Simulation summary

## Ba<sub>2</sub>Mn<sub>2</sub>Rh<sub>2</sub>As<sub>3</sub>P (space group C2)
PET-OMat-S (machine-learned potential) results
compression modulus: 47 GPa

## LaRu<sub>2</sub>GeP (space group I4mm)
PBEsol results
compression modulus: 139 GPa

## ZrTi<sub>2</sub>N<sub>4</sub> (space group Cmcm)
PET-OMat-S (machine-learned potential) results
compression modulus: 244 GPa

## CoAlO<sub>4</sub> (space group Cmmm)
r²SCAN results
compression modulus: 231 GPa

## Mn2PtNi9 (space group P-3m1)
PBEsol results
compression modulus: 209 GPa

## LaN<sub>2</sub> (space group C2/c)
PBEsol results
compression modulus: 110 GPa

## In3GaAl2N3AsP2 (space group P1)
PET-OMat-S (machine-learned potential) results
compression modulus: 85 GPa

## K<sub>2</sub>TeI<sub>4</sub> (space group I4/mmm)
PBEsol results
compression modulus: 9 GPa

## Fe<sub>2</sub>IrRh<sub>3</sub>Pt<sub>3</sub> (space group Cm)
MACE-MPA-0 (machine-learned potential) results
remark: not the ground state
compression modulus: 253 GPa

## ordered ZnGa<sub>1.5</sub>Al<sub>1.5</sub> (space group Immm)
PBEsol results
compression modulus: 72 GPa

## BaSr<sub>4</sub>Ca (space group Amm2)
PBEsol results
compression modulus: 12 GPa

## AgAlTeSe (space group I212121)
HSE06 results
compression modulus: 50 GPa

## LiCd<sub>2</sub>GaS<sub>4</sub> (space group I-42m)
MACE-MPA-0 (machine-learned potential) results
compression modulus: 44 GPa

## MgGeN<sub>2</sub> (space group P2<sub>1</sub>/c)
PET-OMat-S+D3(BJ) (machine-learned potential) results
compression modulus: 136 GPa

## spinel CdAl<sub>2</sub>O<sub>4</sub>
MACE-MPA-0 (machine-learned potential) results
compression modulus: 166 GPa

## CaAg<sub>2</sub>Sn (space group Pmmn)
PBEsol results
compression modulus: 46 GPa

## Sc<sub>4</sub>N<sub>2</sub>O<sub>3</sub> (space group C2/m)
MACE-MPA-0+D3(BJ) (machine-learned potential) results
compression modulus: 158 GPa

## Sc<sub>4</sub>C<sub>3</sub> (space group I-43d)
HSE06 results
compression modulus: 121 GPa
observed: bulk modulus 157 GPa

## NbIr<sub>3</sub> (space group R-3m)
SevenNet-0 (machine-learned potential) results
compression modulus: 307 GPa

## MnFe3Pt2Al6 (space group I4mm)
PET-OMat-S (machine-learned potential) results
compression modulus: 169 GPa

## MgAg<sub>3</sub>In<sub>3</sub> (space group R-3)
PET-OMAD-S (machine-learned potential) results
compression modulus: 61 GPa

## chalcopyrite ZnSnAs2 (space group I-42d)
LDA results
compression modulus: 64 GPa

## MgAgCu<sub>2</sub> (space group I4/mmm)
PBEsol results
compression modulus: 107 GPa

## Mg2AgPd3Zn2 (space group Fmmm)
PBEsol results
compression modulus: 122 GPa

## TiCo<sub>2</sub>Pt (space group P4/mmm)
MACE-MPA-0 (machine-learned potential) results
compression modulus: 222 GPa

## RbCdSbCl<sub>6</sub> (space group P312)
LDA results
remark: doubtful: it relaxed to a cell whose proportions differ from the given one's by over 8%
compression modulus: 31 GPa

## ordered GaTe<sub>0.5</sub>S<sub>0.5</sub> (space group Cm)
PET-OMAD-S+D3(BJ) (machine-learned potential) results
compression modulus: 36 GPa

## HfCuZn (space group P-62m)
PET-OMAD-S (machine-learned potential) results
compression modulus: 128 GPa

## Mn5FeGeGa (space group Amm2)
SevenNet-0 (machine-learned potential) results
compression modulus: 113 GPa

## Fr<sub>4</sub>Zn<sub>2</sub>Cd<sub>2</sub>Sb<sub>3</sub>As (space group Imm2)
PET-MAD-S 1.6 (machine-learned potential) results
compression modulus: 23 GPa

## Mg<sub>3</sub>BeC<sub>4</sub>N<sub>8</sub> (space group I222)
PET-OMat-S (machine-learned potential) results
compression modulus: 78 GPa

## NpRh<sub>3</sub> (space group R-3m)
PBEsol results
compression modulus: 229 GPa